{"compound": "monoclinic TiPtSi2", "space_group": "P21/m", "system": "+2.25% biaxial strain in the (001) plane, other dimensions held", "method": "GGA-PBEsol", "mean distance to the nearest neighbour [Å]": 2.492, "shortest distance from Ti to its first shell of neighbours [Å]": 2.569, "longest distance from Ti to its first shell of neighbours [Å]": 3.027}
{"compound": "rhombohedral BiSbSe3", "space_group": "R3m", "method": "PBE+D3(BJ)", "shear modulus (Hill average) [GPa]": 25.50, "Young's modulus (Hill average) [GPa]": 63.24, "elastic constant C11 [GPa]": 89.98, "elastic constant C12 [GPa]": 24.60, "elastic constant C13 [GPa]": 25.70, "elastic constant C33 [GPa]": 48.37}
{"compound": "rhombohedral InGaO3", "space_group": "R-3", "system": "+1% biaxial strain in the (0001) plane", "method": "r²SCAN", "theoretical smallest direct gap [eV]": 2.485, "experimental value": "unstrained InGaO3 (β-Ga2O3 type, C2/m): band gap 3.3 eV (approximate)"}
{"compound": "trigonal ordered W0.5Mo0.5SSe", "space_group": "P3m1", "method": "LDA+SOC", "remark": "doubtful: it includes the strain energy of another functional's geometry", "formation energy [eV/atom]": -0.8}
{"compound": "orthorhombic plumbous fluoride", "system": "-1% biaxial strain in the (010) plane", "method": "GGA-PBEsol", "lattice constant a [Å]": 6.344, "lattice constant b [Å]": 3.898, "lattice constant c [Å]": 7.587, "density [g/cm³]": 8.681, "mean distance to the nearest neighbour [Å]": 2.424, "shortest distance from Pb to its first shell of neighbours [Å]": 2.411, "experimental value": "PbF2 (Pnma): a = 6.427, b = 3.891, c = 7.636 Å (diffraction, on the paper's own axes); unstrained PbF2 (α, orthorhombic, Pnma): density 8.24 g/cm³"}
{"compound": "monoclinic ordered InP0.5As0.5", "space_group": "Pm", "system": "+0.5% biaxial strain in the (001) plane", "method": "GFN1-xTB (tight binding)", "energy relative to the unstrained cell [meV/atom]": 0.421, "mean in-plane stress, positive in tension [GPa]": 0.487}
{"compound": "tetragonal PbCaRu2O6", "space_group": "I-42m", "method": "MACE-MPA-0 (machine-learned potential)", "remark": "without LO-TO splitting", "highest zone-center phonon [cm-1]": 581}
{"compound": "hexagonal ordered W0.5Mo0.5O2", "space_group": "P-6m2", "method": "rev-vdW-DF2", "hole mass (harmonic mean over directions) [m_e]": 0.495}
{"compound": "tetragonal KGdCr2O6", "space_group": "P4/mmm", "system": "-1.5% biaxial strain in the (001) plane", "method": "GGA-PBE", "lattice constant a [Å]": 3.808, "lattice constant c [Å]": 7.548, "density [g/cm³]": 6.014, "mean distance to the nearest neighbour [Å]": 2.037, "shortest distance from Cr to its first shell of neighbours [Å]": 1.839, "longest distance from Cr to its first shell of neighbours [Å]": 1.935}
{"compound": "KAuH2O2", "space_group": "Pm", "method": "GGA-PBE", "remark": "doubtful: it includes the strain energy of another functional's geometry", "formation energy [eV/atom]": -0.7}
{"compound": "Ga4Te2SeS", "system": "sheet, -1% uniaxial strain along a shortest lattice vector", "method": "HSE06@PBE", "remark": "doubtful", "ionization potential [eV]": 5.8}
{"compound": "Pb8SSe4Te3", "space_group": "P3m1", "method": "LDA", "theoretical smallest direct gap [eV]": 0.937}
{"compound": "monoclinic Ag2Cu3PdSn2", "space_group": "Pm", "method": "GGA-PBE", "volume [Å³/atom]": 17}
{"compound": "trigonal Cd6S2Se3Te", "space_group": "P3m1", "method": "PET-MAD-S 1.6 (machine-learned potential)", "bulk modulus [GPa]": 49}
{"compound": "rhombohedral ordered AlP0.25As0.75", "space_group": "R3m", "method": "GFN1-xTB (tight binding)", "shear modulus (Hill average) [GPa]": 30.14, "Young's modulus (Hill average) [GPa]": 78.76, "elastic constant C11 [GPa]": 115.8, "elastic constant C12 [GPa]": 47.82, "elastic constant C13 [GPa]": 39.87, "elastic constant C33 [GPa]": 123.7}
{"compound": "orthorhombic Hf2N2S", "space_group": "Immm", "method": "GW (G0W0@PBEsol)", "theoretical smallest direct gap [eV]": 2.987}